SSe$_3$TaW (P3m1, No. 156), -3% uniaxial deformation along [11$\bar{2}$0] by DFT (LDA) -> calculated band gap 0.00 eV
TiSnSi2O8 (P-4m2) by DFT (LDA) -> calculated band gap 3.85 eV
AlN, sheet, in-plane ε$_{xx}$ = ε$_{yy}$ = +1.6% by DFT-PBE -> calculated band gap 2.73 eV
Al$_5$As$_3$GaP$_3$ (P3m1, No. 156), (0001) plane strained biaxially by -2% by PBE0@PBE -> calculated band gap 2.47 eV
MgO$_2$Zn (P3m1, No. 156) by PBE+D3(BJ) -> calculated band gap 1.79 eV [lab value: Mg0.5Zn0.5O (alloy): band gap = 4.5 eV (film, metastable solid solution)]
In$_3$N$_7$Sc$_4$ (C2/m, No. 12), uniaxial [010] strain of +2%, laterally clamped by DFT-HSE06 -> calculated band gap 2.56 eV
GeHfO$_4$ (P321, No. 150), under 0.5 GPa pressure by DFT-r2SCAN -> calculated band gap 4.57 eV
BrHf$_2$IN$_2$, sheet by HSE06@PBE -> calculated band gap 1.98 eV
SeTe$_3$W$_2$ (P3m1, No. 156) by HSE06@PBE -> calculated band gap 1.16 eV
Al$_2$O$_6$PbSn (P4/mmm, No. 123) by DFT-r2SCAN -> calculated band gap 0.00 eV
KSbS2 (R-3m) by DFT-PBEsol -> calculated band gap 0.88 eV [lab value: KSbS2 (C2/c): band gap = 1.67 eV (polycrystal, 300 K, database entry flagged as not calculated)]
La2ScInO6 (P21/c), +2.4% biaxial strain in the (001) plane by HSEsol -> calculated band gap 5.65 eV